| crystal | space group | system | theory | mean atomic volume [Å^3/atom] | lab value |
|---|---|---|---|---|---|
| SnPb2SeTe2 | #8 | -1.5% (100) biaxial strain | GGA-PBEsol | 31 | - |
| MoTaSe2Te2 | #187 | uniaxially strained by +1.2% along [1-100] | optB88-vdW | 25 | - |
| thoria | #141 | - | SevenNet-l3i5 (machine-learned potential) | 20 | ThO2 (Fm-3m): volume = 14.57 Å³/atom (diffraction) |
| HfSiC2 | #160 | - | GGA-PBE | 13 | - |
| platinum nickel silicide PtNi3Si4 | #146 | -1.5% (0001) biaxial strain | GGA-PBE | 12 | - |
| YRu3Si2 | P6/mmm | -1% biaxial strain in the (11-20) plane | DFT-LDA | 15 | - |
| intermetallic Fe2CoPd | #123 | uniaxially strained by -0.8% along [100] | MACE-MPA-0 (machine-learned potential) | 13 | - |
| B2 AgSc | - | - | SevenNet-l3i5 (machine-learned potential) | 20 | volume = 19.86 Å³/atom (diffraction) |
| lead calcium titanium oxide PbCaTi2O6 | #123 | - | DFT-LDA | 11 | - |
| cadmium(II) chloride | #166 | - | DFT-LDA | 22 | volume = 24.94 Å³/atom (diffraction) |
| tantalum chromium nitride Ta2CrN3 | #174 | - | GGA-PBE | 11 | - |
| SnMg2SiO6 | #146 | - | rigid-ion Morse (force field) | 10 | - |
| scandium indium nitride Sc5In2N7 | #12 | -0.75% (001) biaxial strain | PET-OMat-S (machine-learned potential) | 12 | - |
| intermetallic Ti2GaAl | #65 | -0.75% (100) biaxial strain | PET-OMat-S (machine-learned potential) | 16 | - |
| indium gallium magnesium oxide InGaMgO4 | #160 | - | GGA-PBE | 12 | - |
| hcp magnesium metal | #194 | - | GGA-PBEsol | 22 | volume = 23.79 Å³/atom (diffraction) |
| intermetallic AgSn2 | #225 | - | MACE-MPA-0 (machine-learned potential) | 27 | - |
| intermetallic HfMg2 | #227 | - | GGA-PBEsol | 21 | - |
| intermetallic Ni3AgCu2Sn2 | #25 | - | GGA-PBE | 15 | - |
| lutetium gallium aluminum nitride LuGaAlN3 | #44 | - | GGA-PBE | 11 | - |
| TiWN2 | R-3m | at 1.5 GPa | GGA-PBEsol | 10 | - |
| indium aluminum nitride InAl3N4 | #156 | - | PET-MAD-S 1.6 (machine-learned potential) | 12 | - |
| CoCu | Pm-3m | - | GGA-PBEsol | 11 | - |
| GaIn4P2Sb3 | #160 | uniaxially strained by +1.6% along [0001] | PBE+D3(BJ) | 30 | - |
| WRuCN | #31 | - | PET-MAD-S 1.6 (machine-learned potential) | 10 | - |
| indium gallium phosphide In3GaP4 | #215 | - | DFT-LDA | 23 | - |
| Cs2SnGeCl6 | Pm | - | GGA-PBEsol | 34 | - |
| platinum nickel silicide Pt3NiSi4 | #6 | - | DFT-LDA | 14 | - |
| iron gold oxide Fe3Au3O8 | #155 | - | GGA-PBE | 12 | - |
| rock-salt strontium sulphide | - | uniaxially strained by +3% along [001] | GGA-PBEsol | 27 | unstrained SrS (Fm-3m): volume = 27.26 Å³/atom (diffraction) |
| BiTeF | P63mc | - | PET-MAD-S 1.6+D3(BJ) (machine-learned potential) | 27 | - |
| copper indium aluminum telluride Cu2InAlTe4 | #82 | - | DFT-LDA | 28 | - |